DFT results

crystal; space group; theory; result; experiment
CdI2-type MgBr2; P-3m1; MPB, on r²SCAN with the gap of HSE06; minimum center-to-center spacing of two waveguides at a wavelength of 1310 nm 2581 nm; -
ZrIn; P4/mmm; r²SCAN; "phonon-limited resistivity at 300 K along the most conductive direction (r2SCAN) 11.90 μΩ·cm; resistivity ratio of the least conductive to the most conductive direction at the r2SCAN level 2.53; phonon contribution to the resistivity at 77 K (Ziman formula, r2SCAN meta-GGA) 2.57 μΩ·cm; r2SCAN relative temperature coefficient of the electron-phonon resistivity, d(ln ρ)/dT, at 300 K 0.355 % per K; Drude momentum relaxation time at T = 300 K calculated with r²SCAN 12.9 fs; r2SCAN plasma frequency 5.05 eV"; -
C40 TaSi2; -; r²SCAN; volume 14.4 Å^3/atom; volume = 14.47 Å³/atom (diffraction)
Ho4GaGe3; Pmm2; linear response in r²SCAN; λep 0.33; -